First-principles data

triclinic K6CuSi2O8 (P-1); r²SCAN+D3(BJ)-ATM; maximum local spin moment 0.609 Bohr magnetons
9M-BaIrO3; HSE06 hybrid DFT; maximum local spin moment 0.680 Bohr magnetons
orthorhombic Ca3Mn2O7 (Cmc21); r²SCAN+rVV10 (remark: not the ground state); maximum local spin moment 2.572 Bohr magnetons
monoclinic FeAsO4 (C2); DFT-LDA; maximum local spin moment 3.991 Bohr magnetons [experiment: FeAsO4 (P21/c): ordered moment 4.01 μB (for Fe, 4.2 K, time-of-flight neutron powder diffraction)]
Mn2ZnO6 (P-31m), (11-20) surface, 9.6 Å film; HSE06 hybrid DFT; maximum local spin moment 2.610 Bohr magnetons
clinopyroxene SrCoGe2O6(001) slab, 10.5 Å film; r²SCAN+rVV10 (remark: doubtful: the result may have an error that comes from the set-up or the analysis); maximum local spin moment 2.639 Bohr magnetons
Ti4CrC2N3 (R3m); HISS; maximum local spin moment 2.565 Bohr magnetons
cubic MnCdAl4O8 (F-43m); PBEsol+U+SOC; maximum local spin moment 4.617 Bohr magnetons; largest magnitude of the atomic orbital moment μL 0.001 Bohr magnetons
MnAlSi (Pnma), (010) surface, 4.5 Å film; DFT (PBEsol) (remark: doubtful); maximum local spin moment 2.702 Bohr magnetons
triclinic MnBiNbO5 (P1); r²SCAN+rVV10; maximum local spin moment 4.291 Bohr magnetons
rhombohedral KIrF6(11-20) slab (R-3m), 15.2 Å film; HISS; maximum local spin moment 1.177 Bohr magnetons
rhombohedral RbCrC2O6 (R-3); r2SCAN meta-GGA; maximum local spin moment 2.591 Bohr magnetons
PbMn2Br6 (C2/m), sheet, 2 layers; rVV10; maximum local spin moment 4.521 Bohr magnetons
trigonal SrFeO6I (P312); r²SCAN+rVV10 (remark: not the ground state); maximum local spin moment 4.053 Bohr magnetons
rhombohedral PdNiF6 (R-3); HSE06 hybrid DFT; maximum local spin moment 1.771 Bohr magnetons
trigonal La6Mn2InGaS14 (P3); B1WC (remark: not the ground state); maximum local spin moment 4.388 Bohr magnetons